Task: estimate the B3LYP result for Br6TeTl2 [P4/mnc].
Answer: length of lattice vector a 7.847 Å and unit-cell edge length c 11.447 Å
As measured, it has a = 7.468, c = 10.682 Å (diffraction).

Task: estimate the OFR2 result for S3Th2 [Pnma].
Answer: formation energy per atom -2.10 eV per atom
In experiments on it, the formation enthalpy is -262 kcal/mol (298 K).

Task: estimate the DFT-LDA result for paratellurite (O2Te).
Answer: formation energy per atom -1.29 eV per atom
As measured, it has a formation enthalpy of -77.3 kcal/mol (298 K).

Q: What does DFT (PBE) give for rock-salt ZrC [Fm-3m]?
A: The formation energy per atom is -0.86 eV per atom.
As measured, it has a formation enthalpy of -196.65 kJ/mol, or -1.0191 eV/atom (298 K).

Task: estimate the MS2 result for orthorhombic GeS [Pnma].
Answer: V/N 20.6 Å^3/atom
Experiment gives GeS (Pnma) a volume of 20.48 Å³/atom (diffraction).

Task: estimate the MS2 result for Mn2Sc Laves phase.
Answer: formation energy per atom -0.09 eV per atom

Q: What does BLYP give for IK [Fm-3m]?
A: The V/N is 49.3 Å^3/atom.
Experimentally, it has a volume of 44.09 Å³/atom (diffraction).

Task: estimate the vdW-DF2 result for CoSn-type PbRh.
Answer: V/N 24.1 Å^3/atom
Measurements on it find a volume of 20.61 Å³/atom (diffraction).

Q: What does HSE06, corrected for spin-orbit coupling give for BaS2Sn [P21/c]?
A: The formation energy per atom is -1.42 eV per atom.

Task: estimate the DFT (PBE) result for rhombohedral Br6Cs4Pb.
Answer: formation energy per atom -1.60 eV per atom

Task: estimate the revTPSS result for spinel HgIn2S4.
Answer: theoretical min. direct gap 0.85 eV
In the lab, it shows a smallest direct gap of 1.75 eV (optical reflection).

Task: estimate the r²SCANh result for As2Mn2Sr [P-3m1].
Answer: Mn spin moment 4.26 μB
In the lab, it shows an ordered moment of 3.6 μB (trigonal CaAl2Si2-type, for Mn, neutron diffraction).

Q: What does r²SCAN0 give for trippkeite As2CuO4?
A: The bulk modulus is 39 GPa.

Task: estimate the AM05 result for Hg3Te4Tl2 [C2/c].
Answer: formation energy per atom -0.18 eV per atom

Task: estimate the DFT-LDA result for CsErSe3Zn [Cmcm].
Answer: formation energy per atom -1.43 eV per atom

Q: What does r²SCAN+D3 give for β-Ag2Te [P21/c]?
A: The formation energy per atom is -0.08 eV per atom.
As measured, it has a formation enthalpy of -36 kJ/mol (monoclinic, 298 K).

Q: What does revPBE give for MgO6Ta2 [P42/mnm]?
A: The optical dielectric constant is 5.04.

Task: estimate the BLYP result for 1T-S2Zr [P-3m1] (remark: it relaxed far from the starting structure).
Answer: length of lattice vector a 3.763 Å and unit-cell edge length c 10.908 Å
As measured, it has a = 3.665, c = 5.835 Å.

Task: estimate the RPBE result for alpha-IrLi2O3 [C2/m].
Answer: length of lattice vector a 5.392 Å, length of lattice vector b 8.573 Å, unit-cell edge length c 5.306 Å and β angle 110.81 deg
Measurements on it find a = 5.175, b = 8.936, c = 5.119 Å (single crystal, 295 K, single-crystal X-ray diffraction, on the paper's own axes).

Q: What does BLYP give for CuLaOS [P4/nmm]?
A: The V/N is 18.2 Å^3/atom.
When it is measured, the volume is 17.00 Å³/atom (diffraction).

Task: estimate the rVV10 result for Cu3PS4 [Pmn21].
Answer: V/N 17.9 Å^3/atom
In the lab, it shows a volume of 17.52 Å³/atom (diffraction).

Task: estimate the r²SCANh result for BiClTe [P63mc].
Answer: theoretical min. direct gap 2.10 eV
Measurements on it find a band gap of 0.7 eV (polar hexagonal layered, optical spectroscopy).

Task: estimate the G0W0 from r²SCAN result for iridarsenite (As2Ir) (structure relaxed at the r²SCAN level).
Answer: theoretical bandgap 1.25 eV
In the lab, it shows an optical gap of 1.0 eV (300 K, direct, approximate).

Task: estimate the HSE06+D3 result for CaTi2O4-type Cr2MgO4.
Answer: Cr spin moment 2.38 μB
In experiments on Cr2MgO4 (I41/amd), the ordered moment is 1.63 μB (for Cr, neutron powder diffraction).

Task: estimate the r²SCAN+rVV10 result for Sn2P2S6 [Pc].
Answer: V/N 23.4 Å^3/atom
In the lab, it shows a volume of 22.86 Å³/atom (diffraction).

Task: estimate the HSE06+D3 result for α-InCl [P213].
Answer: formation energy per atom -0.90 eV per atom
Experimentally, InCl (P213) has a formation enthalpy of -44.5 kcal/mol, or -0.965 eV/atom (298 K).

Task: estimate the BEEF-vdW result for NiO [Fm-3m].
Answer: length of lattice vector a 4.228 Å
When it is measured, a = 4.17 Å (cubic, 273 K).

Q: What does r²SCAN+rVV10 give for LiN3 [C2/m]?
A: The atomization energy per atom is 4.22 eV per atom.

Task: estimate the B3LYP result for BiS2Tl [R-3m].
Answer: formation energy per atom -0.45 eV per atom

Task: estimate the r2SCAN meta-GGA result for β-CdP2.
Answer: optical dielectric constant 8.81
Experimentally, CdP2 (tetragonal) has an electronic permittivity of 7.7 (single crystal, along c, 300 K, infrared reflectivity oscillator fit).

Task: estimate the r2SCAN meta-GGA result for monoclinic Li2O3Zr.
Answer: atomization energy per atom 5.84 eV per atom

Q: What does LAK give for AlCNb2 MAX phase?
A: The V/N is 14.8 Å^3/atom.